compound	space group	system	lab value	method	remark	result
rhombohedral hafnium nitride Hf3N2	R-3c, rhombohedral	(10-11) facet, film thickness 9.1 Å	-	r2SCAN meta-GGA	-	surface energy per unit area 2.5 J/m2
Hf4TiN5	I4/m	(100) surface, 7.0 Å film	-	HSE06 hybrid DFT	-	electron work function 2.4 eV
rhombohedral barium metatitanate	-	-	BaTiO3 (P4mm): Poisson's ratio = 0.3 (ceramic, poled, 5.55 g/cm3), longitudinal speed of sound = 5.5 km/s (sample density 5.6 g/cm3), transverse speed of sound = 2.9 km/s	N12	-	elastic stiffness c44 37.44 GPa; Hill-averaged Poisson ratio 0.305; polycrystalline longitudinal sound velocity 5.378 km s⁻¹; shear sound speed (polycrystalline) 2.849 km s⁻¹; Debye temperature from elastic wave velocities 405.8 K
MgCd4O5	I4/mmm	-	-	HSE06 hybrid DFT	-	calculated E_g 1.2 eV
orthorhombic Al1 K1 Se1 Te1	I212121, orthorhombic	-	-	r2SCAN meta-GGA	-	reciprocal of the direction-averaged inverse hole effective mass 0.669 m₀; G_VRH 9.72 GPa; VRH Young's modulus 25.79 GPa; Hill-averaged Poisson ratio 0.326; polycrystalline longitudinal sound velocity 3.300 km s⁻¹; shear sound speed (polycrystalline) 1.676 km s⁻¹
monoclinic tantalum vanadium oxide Ta2VO6	C2/m, monoclinic	neutral missing vanadium atom, supercell of 36 atoms	-	HSE06 hybrid DFT	-	average displacement of first-nearest-neighbor atoms away from the defect site 0.326 Å; largest host-atom relaxation distance 0.515 Å
cubic intermetallic ThIrBi	F-43m, cubic	(110) facet, film thickness 7.2 Å	-	mTASK	-	calculated E_g 0.0 eV
tetragonal intermetallic Ca3In12Sn	P4/mmm, tetragonal	Mg replacing In (site 3 of 5), 1/24 substitution	-	r2SCAN meta-GGA	-	substitution energy 0.2 eV
tetragonal ordered Mg0.75Cd0.25Te	P-4m2, tetragonal	Cl replacing Te (next to 2 Cd and 2 Mg), 1/16 substitution	Mg0.75Cd0.25Te (alloy, F-43m): band gap = 2.8 eV (film)	DFT-LDA	-	calculated largest energy gap near the Fermi level 1.359 eV; calculated highest occupied to lowest unoccupied eigenvalue gap 0.000 eV
monoclinic iron palladium antimonide FePdSb4	P21/c, monoclinic	(010) facet, film thickness 12.7 Å	-	TM	doubtful: the cells may differ in a second way, such as a distortion that only some of them made, so their differences needn't come from the stated change	density of states N(E) averaged over approximately E_F ± 0.2 eV 0.443 states/eV per atom
rhombohedral zinc indium oxide Zn2In2O5	R3m, rhombohedral	(11-20) facet, film thickness 6.9 Å	Zn2In2O5 (phase not stated): band gap = 2.8 eV (n-type conducting)	PBEsol+D3	-	calculated E_g 1.0 eV
Rh2Pt3	I4/mmm	(110) surface, 3.9 Å film	-	PET-MAD-S 1.6 (machine-learned potential)	-	surface energy per unit area 2.4 J/m2